Calculated properties

At the r2SCAN+rVV10 level, monoclinic PoTeO4 in P2_1/c shows a V/N of 15 Å³ per atom.
At the DFT-HSE06 level, BaCuSF in P4/nmm shows a calculated direct band gap of 2.83 eV, a calculated Eg^SOC of 2.83 eV, a density of 5.45 g cm⁻³ and an E_hull (compound itself excluded from the hull) of -8 meV/atom. When BaCuSF (P4/nmm) is measured, the band gap is 3.2 eV (298 K, bulk sample, undoped) and the band gap is 3.2 eV (optical measurement).
According to the study of adsorption in HSE06+D4 (starting from r2SCAN+rVV10's structures), the (100) face of orthorhombic barium plutonium oxide (Ba3Pu2O7) in Cmc2_1 (slab: large) has an energy of adsorption of CO from the D4-corrected HSE06 hybrid functional of -1.09 eV.
At the DFT-r2SCAN level, the (11-23) face of rhombohedral cobalt scandium oxide (CoSc3O6) in R-3 (without spin polarization) (remark: may be polar) shows an E_surf of 1.6 J m⁻².
At the DD-RSH-CAM with spin-orbit coupling level, orthorhombic Cu3PSe2S2 in Pmn2_1 shows a calculated smallest vertical gap relative to the band gap Eg, both from DD-RSH-CAM of 0.18 eV.
At the r2SCAN+rVV10 level, tetragonal potassium gallium oxide (KGaO2) in I-42d shows a shear modulus μ of 31 GPa and a Young's modulus of elasticity of 81 GPa.
At the DFT-HSE06 level, CeMn2Hf2O8 in C2/m shows a calculated energy gap of 2.6 eV.
According to r2SCAN+rVV10, triclinic Zn2Be4SeS5 in P1 has an incompressibility of 89 GPa.
According to r2SCAN+rVV10, tetragonal Y2Bi4O8Te in P4_2/mcm has a density of 6.83 g cm⁻³, an E_hull (compound itself excluded from the hull) of 58 meV/atom and an atomisation energy per atom of 4.99 eV atom⁻¹.
At the DFT-r2SCAN level, Ba3YPd4 in P21/m shows a net magnetization of 0.0 Bohr magnetons per atom.
At the DFT-r2SCAN level, Cr3Mn13Si6 in P4mm shows a density of 6.20 g cm⁻³, an atomisation energy per atom of 3.89 eV atom⁻¹ and a total DOS at the Fermi energy of 0.472 per eV per atom.
According to DFT-HSE06, cubic Cu3N (element: H) has an average binding energy per H atom in the voids of -0.41 eV, a volume expansion upon H insertion of 5.9 % and a calculated bandgap of the H-filled structure of 0.41 eV.
According to DFT-HSE06, orthorhombic strontium niobium oxide (SrNb2O4) in Pbcm has a calculated energy gap of 1.9 eV.
At the DFT-r2SCAN level, a neutral vacancy on the Fe sublattice in tetragonal intermetallic TiWFe4Al2 in P4/mmm (Fe-rich) shows a formation energy E_f of 1.7 eV.
At the DFT-r2SCAN level, a dilute Cu solute in ScTiC2 in R-3m shows a ΔH_sol(Cu) of 0.81 eV, a Cu solution enthalpy at saturation of 0.83 eV, a Cu-induced volume change per dopant atom of 11.2 Å3 and a solution enthalpy difference (at saturation minus from the element) of 0.02 eV.
At the r2SCAN+rVV10 level, a neutral Se vacancy in LiScSe2 in R-3m shows a vacancy-induced change in total magnetic moment of 1.05 μ_B.